NaBaZrBiO6 (space group I-4m2) / MACE-MPA-0 (machine-learned potential) / atomic volume: 15.1 Å^3/atom
MoFeNi2P2 (space group Amm2), under biaxial strain of -1% in the (001) plane / PBEsol / a: 7.166 angstrom / length of lattice vector b: 9.811 angstrom / cell length c: 5.773 angstrom / calculated density: 8.129 g/cm³ / mean NN distance: 2.238 angstrom / shortest Fe–neighbor distance in the first coordination shell: 2.284 angstrom
TiAsCl (space group P3m1) / PBE+D3(BJ) / single-crystal elastic constant C13: 10.95 GPa / single-crystal elastic constant C33: 49.77 GPa / single-crystal elastic constant C44: 14.04 GPa
BiTaO2Se2, two-dimensional crystal / LDA / near-Fermi-level density of states (DOS, window half-width ≈ 0.2 eV): 0.242 states/eV per atom
MgAg2 (space group Fd-3m) / rVV10 / near-Fermi-level density of states (DOS, window half-width ≈ 0.2 eV): 0.389 states/eV per atom / arithmetic mean of the Voigt and Reuss shear moduli: 21.24 GPa / Young's modulus E in the Hill approximation: 57.91 GPa / single-crystal elastic constant C11: 87.93 GPa / single-crystal elastic constant C12: 61.70 GPa / single-crystal elastic constant C44: 29.35 GPa
cubic sodium tantalate (space group Pm-3m), under biaxial strain of +1% in the (001) plane / r2SCAN / strain energy E_s: 3.778 meV atom⁻¹ / mean in-plane stress σ_∥ (positive = tensile): 5.096 GPa
LaMnAsBi (space group I4/mmm) / PET-OMat-S (machine-learned potential) (remark: without LO-TO splitting) / ω_max(Γ): 187 cm^-1
Nb2S5 (space group C2/m) / PBE (remark: doubtful: it includes the strain energy of another functional's geometry) / enthalpy of formation: -0.63 eV atom⁻¹
MgPbSSe (space group P3m1) / HSE06@PBE / theoretical band gap: 1.60 eV
fluorite-type nickel disilicide, under 12 GPa / PBE / atomic volume: 12.6 Å^3/atom [experiment: NiSi2 (Fm-3m) at ambient pressure: volume = 13.17 Å³/atom (diffraction)]
KGaF4 (potassium tetrafluorogallate) (space group I-4m2) / PBE (remark: without LO-TO splitting) / ω_max(Γ): 590 cm^-1
SnPtS2Se2 (space group C2/m) / rVV10 (remark: without LO-TO splitting) / ω_max(Γ): 297 cm^-1
Zr3GeO8 (space group Pmmm) / r2SCAN / atomic volume: 12.1 Å^3/atom [experiment: Zr3GeO8 (I-42m): volume = 10.91 Å³/atom (diffraction)]
spinel cadmium chromium sulfide / PBE / m_e*: 0.24 m_e
orthorhombic PdS2 (space group Pbca) / rev-vdW-DF2 / atomic volume: 19.0 Å^3/atom [experiment: volume = 18.99 Å³/atom (diffraction)]
HfZrS4 (space group P-3m1), under biaxial strain of +1.5% in the (0001) plane / PBE+D3(BJ) / static relative permittivity: 33.7